- Be$_{2}$V(PO$_{4}$)$_{2}$ (P$\bar{3}$c1, No. 165), double counting: following, bands: r2scan, kelvin: 600: r2SCAN+DMFT at 600 K, paramagnetic DMFT band gap in the paramagnetic phase 5.3 eV, max. long-lived local moment m$_{z}$ (DMFT, PM phase) 3.00 μ_B, largest instantaneous local magnetic moment along one axis from DMFT 3.03 μ_B
- LiMn2O4 (Imma), double counting: following, bands: pbesol, kelvin: 600: PBEsol+DMFT at 600 K, paramagnetic DMFT band gap in the paramagnetic phase 1.3 eV, max. long-lived local moment m$_{z}$ (DMFT, PM phase) 3.89 μ_B, largest instantaneous local magnetic moment along one axis from DMFT 3.98 μ_B [measured: LiMn2O4 (Fd-3m): band gap = 1.2 eV]
- Li$_{4}$Ni$_{3}$Pd$_{3}$Nb$_{2}$O$_{16}$ (P1, No. 1), double counting: following, bands: r2scan, kelvin: 600: r2SCAN+DMFT at 600 K, paramagnetic DMFT band gap in the paramagnetic phase 1.8 eV, max. long-lived local moment m$_{z}$ (DMFT, PM phase) 1.86 μ_B, largest instantaneous local magnetic moment along one axis from DMFT 1.90 μ_B
- CrVWO$_{6}$ (P$\bar{4}$2$_{1}$m, No. 113), double counting: following, kelvin: 600: PBEsol+DMFT at 600 K, paramagnetic DMFT band gap in the paramagnetic phase 1.2 eV, max. long-lived local moment m$_{z}$ (DMFT, PM phase) 2.90 μ_B, largest instantaneous local magnetic moment along one axis from DMFT 3.05 μ_B